AgCuPO4 (Pbca): theory against experiment

Volume
- calculated, r²SCAN+U: 12.07 Å³/atom
- calculated, r2SCAN meta-GGA: 12.07 Å³/atom
- lab: 12.03 Å³/atom (diffraction)